Calculated properties

Task: estimate the EAM (force field) result for NiCuAl2 in P2/m (remark: doubtful: it relaxed to a cell whose proportions differ from the given one's by over 8%).
Answer: volume 14.2 Å³/atom

Q: What does PBE give for HfO₈TaTi₂ in Pmmm?
A: The volume is 11.6 Å³/atom.

Task: estimate the PBE result for Pt2RuTiSi4 in Pm (at 12 GPa).
Answer: volume 14.0 Å³/atom

Q: What does PBEsol give for Ba2ZrSnO6 in Fm-3m?
A: The volume is 14.3 Å³/atom.

When unstrained SrTiO3 (I4/mcm) is measured, the volume is 11.84 Å³/atom (diffraction).
Q: What does r2SCAN give for tetragonal SrTiO3 in I4/mcm (-1% uniaxial strain along [001])?
A: The volume is 11.9 Å³/atom.

Experiment gives BiF3 (Fm-3m) a volume of 12.09 Å³/atom (295 K, diffraction).
Task: estimate the r2SCAN result for BiF₃ in Pm-3m.
Answer: volume 23.1 Å³/atom

Q: What does r²SCAN+D3(BJ) give for Sr3ZrRuO7 in I4mm (at 4 GPa)?
A: The volume is 13.6 Å³/atom.

Task: estimate the r2SCAN result for Ag₂AuBi₂ in Cmce.
Answer: volume 23.6 Å³/atom

Q: What does PET-OMat-S (machine-learned potential) give for CdCu₂SiTe₄ in I-42m?
A: The volume is 28.7 Å³/atom.

Task: estimate the PBE result for La₃O₆Y in R-3.
Answer: volume 17.7 Å³/atom

Task: estimate the LDA result for Hg₄SeTe₃ in P-43m.
Answer: volume 32.2 Å³/atom

Task: estimate the MACE-MPA-0 (machine-learned potential) result for AgAs₂CuEu₂ in P-6m2.
Answer: volume 23.1 Å³/atom